Calculated properties

Calculations on ordered Mg0.25Zn0.75S0.5Se0.5 (#160) (+1% axial strain in the [0001] direction) with G0W0+BSE yield a real part of the complex refractive index at 589 nm with excitonic effects of 2.490.
With HSE06+BSE, we obtain for AlBN2 (#115) (under biaxial strain of +2% in the (001) plane, other dimensions fixed) a real part of the complex refractive index at 589 nm with excitonic effects of 2.148.
Calculations on ordered In0.25Al0.75N (#6) with HSE06+BSE yield a real part of the complex refractive index at 589 nm with excitonic effects of 2.334.
Calculations on 8H-SiC (+3% strain along the [1-100] axis, no transverse cell relaxation) with HSE06+BSE yield a real part of the complex refractive index at 589 nm with excitonic effects of 2.749. As measured, unstrained SiC (phase not stated) has a refractive index of 2.68 (average).
With HSE06+BSE, we obtain for MgO (Fm-3m) (+1.5% uniaxial strain along [111]) a real part of the complex refractive index at 589 nm with excitonic effects of 1.852. Experiment gives unstrained MgO (Fm-3m) a refractive index of 1.74 (mean index).
Calculations on SrIn2S4 (I422) with HSE06+BSE yield a real part of the complex refractive index at 589 nm with excitonic effects of 2.601.
Calculations on α-Ga2O3 (R-3c) with G0W0+BSE yield a real part of the complex refractive index at 589 nm with excitonic effects of 1.994. Experimentally, Ga2O3 (R-3c) has a refractive index of 2.01 (film, 269 nm, at 633 nm, spectroscopic ellipsometry).
With G0W0+BSE, we obtain for Zn3SSe2 (I-4m2) (+0.8% biaxial strain in the (001) plane) a real part of the complex refractive index at 589 nm with excitonic effects of 2.748.
With HSE06+BSE, we obtain for ordered Al0.8Ga0.2N (#71) a real part of the complex refractive index at 589 nm with excitonic effects of 2.346.
With HSE06+BSE, we obtain for ordered Mg0.5Zn0.5S (#156) (at 4 GPa) a real part of the complex refractive index at 589 nm with excitonic effects of 2.410.
With HSE06+BSE, we obtain for ordered Mg0.5Zn0.5O (#123) (+1.5% axial strain in the [110] direction) a real part of the complex refractive index at 589 nm with excitonic effects of 2.040.
Calculations on SrAl2O4 (#5) with HSE06+BSE yield a real part of the complex refractive index at 589 nm with excitonic effects of 1.759. As measured, SrAl2O4 (P21) has a refractive index of 1.663 (at 589 nm, greatest principal value).
Calculations on ordered Ga0.25Al0.75N (#156) (at 15 GPa) with HSE06+BSE yield a real part of the complex refractive index at 589 nm with excitonic effects of 2.210.
With HSE06+BSE, we obtain for KLiS (#194) a real part of the complex refractive index at 589 nm with excitonic effects of 2.151.
With HSE06+BSE, we obtain for ZnSe (P3m1) (on the lattice of ZnS) a real part of the complex refractive index at 589 nm with excitonic effects of 2.769. In the lab, unstrained ZnSe (F-43m) shows a refractive index of 2.66 (at 588 nm).
Calculations on ordered In0.5Ga0.5S (#31) (-2.4% strain along the [010] axis, no transverse cell relaxation) with HSE06+BSE yield a real part of the complex refractive index at 589 nm with excitonic effects of 3.253.
With HSE06+BSE, we obtain for Y2O2Se (#164) (-3% axial strain in the [11-20] direction) a real part of the complex refractive index at 589 nm with excitonic effects of 2.411.
With HSE06+BSE, we obtain for ordered Ga0.75Al0.25N (#38) (-1.5% axial strain in the [001] direction) a real part of the complex refractive index at 589 nm with excitonic effects of 2.384.
Calculations on AlB2N3 (#156) (at 10 GPa) with HSE06+BSE yield a real part of the complex refractive index at 589 nm with excitonic effects of 2.203.
With HSE06+BSE, we obtain for K2BaSrI6 (R3) a real part of the complex refractive index at 589 nm with excitonic effects of 2.000.
Calculations on ordered Ga0.2Al0.8P (#160) with HSE06+BSE yield a real part of the complex refractive index at 589 nm with excitonic effects of 3.199.
Calculations on Ba3HfZr2O9 (#164) with HSE06+BSE yield a real part of the complex refractive index at 589 nm with excitonic effects of 2.209.
Calculations on ordered Rb0.5Li0.5Br (#71) (at 4.5 GPa) with HSE06+BSE yield a real part of the complex refractive index at 589 nm with excitonic effects of 1.886.
Calculations on rhombohedral BaTiO3 (-2.4% strain along the [1-100] axis, no transverse cell relaxation) with HSE06+BSE yield a real part of the complex refractive index at 589 nm with excitonic effects of 2.489. In experiments on unstrained BaTiO3 (P4mm), the refractive index is 2.365 (at 546 nm).